First-principles data

Within r²SCAN, MgS (P63mc) (remark: without LO-TO splitting) is found to have a highest zone-center phonon of 402 cm⁻¹. When MgS (Fm-3m) is measured, the highest zone-centre phonon is 240 cm⁻¹ (infrared spectroscopy).
NaCu₃Te₂ (R3̄m, #166) was studied in r²SCAN (remark: without LO-TO splitting), where its highest zone-center phonon equals 176 cm⁻¹.